Simulation summary

- FePtSi in Fdd2, #43: DFT-PBE V/N 15 Å³/atom
- yttrium metaborate (YB3O6) in Ibam, #72, +1.2% biaxial strain in the (100) plane: PET-OMat-S (machine-learned potential) V/N 10 Å³/atom
- CsAgF2 in P4/mmm: DFT-PBE V/N 23 Å³/atom
- HfMoSi2C4 in P3m1, #156, -3% biaxial strain in the (0001) plane: DFT-PBE V/N 12 Å³/atom
- NbFe6Ge6 in P6/mmm, #191: PET-OMat-S (machine-learned potential) V/N 14 Å³/atom; vs experiment: volume = 13.40 Å³/atom (diffraction)
- InB5N5P in Cm, #8: PET-MAD-S 1.6+D3(BJ) (machine-learned potential) V/N 13 Å³/atom
- Ni7Al2Ga2 in P-6m2, #187: DFT-PBE V/N 12 Å³/atom
- Mg2Cu in Fddd, #70, +2% uniaxial strain along [010]: DFT-PBEsol V/N 18 Å³/atom; vs experiment: unstrained Mg2Cu (Fddd): volume = 18.22 Å³/atom (diffraction)
- Eu2AgGe3 in Fddd, #70: PBE+U V/N 25 Å³/atom
- LuYAl2O6 in R32, #155, at 3 GPa: MACE-MPA-0 (machine-learned potential) V/N 10 Å³/atom
- Ti5SiN8 in R-3m, #166: PET-MAD-S 1.6 (machine-learned potential) V/N 10 Å³/atom
- TiNi2Ag in Fm-3m, #225: EAM (force field) V/N 14 Å³/atom
- Na6CS in R-3m, #166: AM05 V/N 20 Å³/atom
- cubic perovskite potassium bismuthate in Pm-3m, #221: LAK V/N 15 Å³/atom
- Pb2AlTaO6 in P4/mmm, #123: DFT (LDA) V/N 12 Å³/atom
- Na2NiO2 in Cmc21: SevenNet-l3i5 (machine-learned potential) V/N 12 Å³/atom; vs experiment: volume = 11.84 Å³/atom (diffraction)
- InGa6As7 in R3m, #160, +0.8% biaxial strain in the (11-20) plane: DFT-PBEsol V/N 24 Å³/atom
- Pb2SnTiO6 in P4/mmm: CHGNet 0.3.0 (machine-learned potential) V/N 13 Å³/atom
- magnesium metagermanate (MgGeO3) in R32, #155: MACE-MPA-0 (machine-learned potential) V/N 10 Å³/atom; vs experiment: MgGeO3 (C2/c): volume = 10.88 Å³/atom (293 K, diffraction)
- Y2MgP2Br2 in R3m, #160: DFT-PBE V/N 29 Å³/atom
- In3Ga2AlAs6 in P3m1, #156: PET-OMat-S (machine-learned potential) V/N 27 Å³/atom
- CdPbO2 in P4mm, #99: DFT (LDA) V/N 16 Å³/atom
- VRhGe in P2_1/m, #11: DFT-PBE V/N 15 Å³/atom
- ZrMoN2 in P-6m2, #187, +0.75% biaxial strain in the (0001) plane: PET-MAD-S 1.6 (machine-learned potential) V/N 11 Å³/atom